PtNi₆ [No. 12] by r²SCAN => formation energy -0.02 eV/atom
Nb4Mo10P7S14 [P63] by r2SCAN+rVV10 => formation energy -0.96 eV/atom
Ag₂Ba₄SiSe [No. 123] by r²SCAN => formation energy -0.75 eV/atom
G-phase Ni₁₆Hf₆Ge₇(311) slab, no spin by r²SCAN => surface energy 2.29 J/m2
defect chalcopyrite zinc gallium selenide [No. 82] by r2SCAN+rVV10 => net magnetic moment 0.00 μB/atom
Ca₃TeSeS [No. 44] by HSE => calculated band gap 2.45 eV
Be2GeSiP4 [I-4] by derived from a search for surface states (r2SCAN) (remark: may differ on a face or cut of like energy) => share of the crystal's semilocal gap that the face keeps 70 %
Ru₆WSi(202̄1) slab [No. 187] by r²SCAN => surface energy 2.61 J/m2
NaBiS2 [C2/c] by r2SCANh => calculated least direct gap 1.66 eV, density 5.07 g/cm³, energy above competing phases 13 meV/atom; vs measured: NaBiS2 (alloy, Fm-3m): band gap = 1.4 eV (nanostructure, optical absorption)
Au₂Sr₂O₇ [No. 74] by r²SCAN => volume 13.5 Å³/atom
BIBO (bismuth triborate) by r²SCAN => calculated least direct gap 4.96 eV
C49 titanium digermanide(041) slab by r²SCAN => surface energy 1.13 J/m2
Na₂CsP₁₁ [No. 4] by r²SCAN => volume 27.5 Å³/atom
Cd₂SbBr₂ [No. 14] by r2SCAN+D4 => formation energy -0.63 eV/atom
W₄C₃O₂(112̄3) slab [No. 166] by r²SCAN => work function 4.77 eV
In8W7Se15S7 [R3] by r2SCANh => formation energy -0.73 eV/atom
CoO2 [P-3c1] by r2SCAN+U+rVV10 => formation energy -0.80 eV/atom
Ir₇Ca₄As₆(321) slab [No. 229] by r²SCAN => surface energy 1.26 J/m2
Ta₅C₃N₃ [No. 63] by r²SCAN => net magnetic moment 0.00 μB/atom
orthorhombic IrSrO₃(100) slab by r²SCAN => surface energy 1.13 J/m2
CoSr₂GeO₆(211) slab [No. 123] by r²SCAN => surface energy 0.95 J/m2
GaPdRhMn [No. 11] by r²SCAN => shear modulus 67 GPa, Young's modulus 179 GPa
Nb₂YO₆ [No. 26] by r²SCAN => bulk modulus 157 GPa
ScCsC₆Te₂ [No. 11] by r2SCAN+rVV10 => bulk modulus 50 GPa
B₆O₃N₄ [No. 157] by r²SCAN => density 2.25 g/cm³, energy above competing phases 15 meV/atom, cohesive energy 6.80 eV/atom
Ta2WO8 [Pma2] by r²SCAN => density 7.76 g/cm³, energy above competing phases 0 meV/atom, cohesive energy 7.05 eV/atom
Ir₄Ni₂Sr₂KSi₄As₂ [No. 139] by r²SCAN => bulk modulus 72 GPa
Sn₅Ga₃Co₈Ta₈Li₃(101̄1) slab [No. 160], no spin by r²SCAN (remark: may be polar) => surface energy 2.06 J/m2
PtS [P42/m] by r²SCAN => net magnetic moment 0.00 μB/atom
Ac₂Si₂Se₇ [No. 14] by r²SCAN => bulk modulus 29 GPa
Sc₄MgN₃F [No. 156] by r²SCAN (remark: the magnetic order is undecided) => largest atomic moment 0.20 μB, magnetisation 0.10 T, size of the spin polarisation at Fermi level 4 %
zirconium monosilicide (ZrSi) [No. 141], (114) surface by r²SCAN => surface energy 1.81 J/m2